RuIrSi4 in R-3m was studied in MACE-MPA-0 (machine-learned potential), where its average volume per atom equals 16 Å^3/atom.
orthorhombic Si2P2O in Cmc21 ((001) in-plane biaxial strain of -1%) was studied in PBE+D4, where its average volume per atom equals 17 Å^3/atom.
tetragonal ordered Si0.5Ge0.25Sn0.25 in P-4m2 ((001) in-plane biaxial strain of -0.75%) was studied in MACE-MPA-0 (machine-learned potential), where its average volume per atom equals 24 Å^3/atom.
Within LDA+U, rhombohedral Bi2FeAlO6 (bismuth iron aluminum oxide) in R-3 ((0001) in-plane biaxial strain of +2%) is found to have an average volume per atom of 11 Å^3/atom.
In experiments on Pb2ScNbO6 (alloy, Pm-3m), the band gap is 3.2 eV (optical absorption edge). Within DFT-PBE, orthorhombic Pb2ScNbO6 (lead scandium niobium oxide) in Amm2 is found to have a calculated smallest direct gap of 2.729 eV.
Measurements on ScAl3 (Pm-3m) find a bulk modulus of 99 GPa (L1_2, 298 K). Within vdW-DF-cx, L12 ScAl3 is found to have a B0 of 88 GPa.
tetragonal AlNbO4 (aluminum niobium oxide) in P-4m2 was studied in SevenNet-0 (machine-learned potential), where its average volume per atom equals 10 Å^3/atom.
trigonal ordered CdSe0.5Te0.5 in P3m1 ((0001) in-plane biaxial strain of -3%) was studied in DFT-PBE (remark: doubtful: the gap is so narrow that the bands may be crossed or inverted), where its calculated smallest direct gap equals 0.099 eV.